Benchmark for Co4(C2O4)(PO4)2·2H2O (P21/c)

### Volume
| source | value | notes |
|---|---|---|
| r2SCAN+U+rVV10 | 9.85 Å³/atom | calculated |
| measured | 10.10 Å³/atom | 293 K, diffraction |